First-principles data

1. Sb2FeGaO6 (R3), -4.5% biaxial strain in the (0001) plane: PBEsol+U net magnetic moment μ 0.50 μ_B/atom
2. MoTiSe4 (Imma): PBE (remark: without LO-TO splitting) highest-frequency Γ mode without LO–TO splitting 278 cm-1
3. Nb2MoWS8, sheet: LDA DOS near E_F (about ±0.2 eV) 0.477 states/eV per atom
4. IrAl2 (P4/mmm): r²SCAN DOS near E_F (about ±0.2 eV) 0.265 states/eV per atom
5. ScY2NaS4 (C2/m), +1.5% uniaxial strain along [010]: PBE longest Na bond length in the first coordination shell 2.801 angstrom, strain averaged over the two transverse directions -0.405 %
6. ScSnGeSbSe5 (P3m1), -2% biaxial strain in the (0001) plane: r²SCAN conduction-band effective mass 0.64 m_0
7. HfNbV2S8 (P2/m): LDA mean atomic volume 17.4 Å³/atom
8. Pb4SnSe5 (I4/mmm), -0.8% biaxial strain in the (001) plane: GFN1-xTB (tight binding) mean atomic volume 24.8 Å³/atom
9. Ge6S5Se (P2/m): SevenNet-0 (machine-learned potential) mean atomic volume 21.0 Å³/atom
10. cubic TiSrO3: PBEsol mean atomic volume 11.8 Å³/atom [measured: volume = 11.91 Å³/atom (diffraction)]
11. ZnHgCdSe3 (Cm): PET-OMAD-S (machine-learned potential) heat of formation -0.47 eV/atom
12. AlGa3N4 (P-43m), +3% biaxial strain in the (110) plane: PBE computed minimum vertical band gap 1.524 eV [measured: AlGa3N4 (alloy, P63mc): band gap = 3.95 eV (film, 106 nm, 300 K, spectroscopic ellipsometry)]
13. InScN2 (R-3m), -0.8% biaxial strain in the (0001) plane: PET-OMat-S+D3(BJ) (machine-learned potential) E(ε) − E(0) 1.975 meV/atom, direction-averaged in-plane stress σ_ip (positive for tension) -3.359 GPa
14. wurtzite MgTe (P63mc), +1.5% biaxial strain in the (10-10) plane: PBE mean atomic volume 35.0 Å³/atom [measured: unstrained MgTe (P63mc): volume = 32.42 Å³/atom (diffraction)]
15. Ag2Mo5 (Fmmm): EAM (force field) VRH shear modulus G 77.97 GPa, VRH Young's modulus 205.5 GPa, ν (Hill average) 0.318, longitudinal sound speed in the polycrystalline material 5.374 km/s, shear sound speed (polycrystalline) 2.777 km/s, Θ_D (elastic) 364.9 K
16. Ca2HfSnO6 (I4mm), at 6 GPa: PBEsol computed minimum vertical band gap 3.762 eV